Computed values

ScInBi2O6 in R3
functional: DFT-PBE
volume per atom: 14.6 Å³ per atom

CrMoN2 in R-3m
functional: DFT-PBE
remark: not the ground state
volume per atom: 9.6 Å³ per atom

Li3Fe3PdO8 in R-3m, (0001) in-plane biaxial strain of +1.6%
functional: DFT-PBEsol
volume per atom: 10.0 Å³ per atom

BaTiO2S in P4/mmm
functional: PBEsol+U
volume per atom: 16.1 Å³ per atom

LuS in F-43m
functional: PET-OMAD-S (machine-learned potential)
volume per atom: 25.3 Å³ per atom
observed: LuS (Fm-3m): volume = 18.85 Å³/atom (diffraction)

PdCuIn in P3m1
functional: RPBE
volume per atom: 17.0 Å³ per atom

Cs2PdC2 in P-3m1
functional: DFT-PBE
volume per atom: 30.3 Å³ per atom
observed: volume = 29.02 Å³/atom (diffraction)

MgY2Te4 in P-6m2, -1% biaxial strain in the (0001) plane
functional: revPBE
volume per atom: 41.1 Å³ per atom

TaAl2 in P6222, 8 GPa
functional: DFT-PBEsol
volume per atom: 15.6 Å³ per atom

CuFeP in P-62m, 4 GPa
functional: MACE-MPA-0 (machine-learned potential)
volume per atom: 11.3 Å³ per atom

WSi2 in P4/mmm
functional: DFT (r2SCAN)
volume per atom: 15.8 Å³ per atom
observed: WSi2 (I4/mmm): volume = 13.48 Å³/atom (diffraction)

MgSnO2 in P21/m, uniaxial strain ∥ [010]: +0.5%
functional: revPBE+D3(BJ)
volume per atom: 15.4 Å³ per atom

TaWRu2 in Pmmm, at 20 GPa
functional: DFT (LDA)
volume per atom: 14.0 Å³ per atom

Y2InVO7 in Cm
functional: DFT-PBE
volume per atom: 15.9 Å³ per atom

SrZrO3 in P4mm
functional: SevenNet-0 (machine-learned potential)
volume per atom: 14.9 Å³ per atom
observed: SrZrO3 (Pnma): volume = 13.79 Å³/atom (diffraction)

Na8SeS3 in Pm-3m
functional: DFT-PBE
volume per atom: 24.4 Å³ per atom

CaIn in Pm-3m
functional: PET-OMat-S (machine-learned potential)
volume per atom: 28.9 Å³ per atom

ZrNiSi2 in Pmn21, (100) in-plane biaxial strain of +1.5%
functional: SevenNet-0 (machine-learned potential)
volume per atom: 14.6 Å³ per atom

ZrVN2 in P4/mmm
functional: MACE-MPA-0 (machine-learned potential)
remark: not the ground state
volume per atom: 10.8 Å³ per atom

Ca6AuIn in C2/m
functional: DFT-PBE
volume per atom: 34.2 Å³ per atom

L21 MgNi2Sn
functional: DFT-PBE
volume per atom: 14.8 Å³ per atom
observed: volume = 14.17 Å³/atom (diffraction)

Al3NO3 in R-3m, uniaxial strain ∥ [0001]: +2%
functional: DFT-PBE
volume per atom: 9.4 Å³ per atom

Ga6AlP3As4 in R3m
functional: DFT-PBEsol
volume per atom: 21.6 Å³ per atom

NaLiTi4O8 in F-43m
functional: DFT-PBE
volume per atom: 11.3 Å³ per atom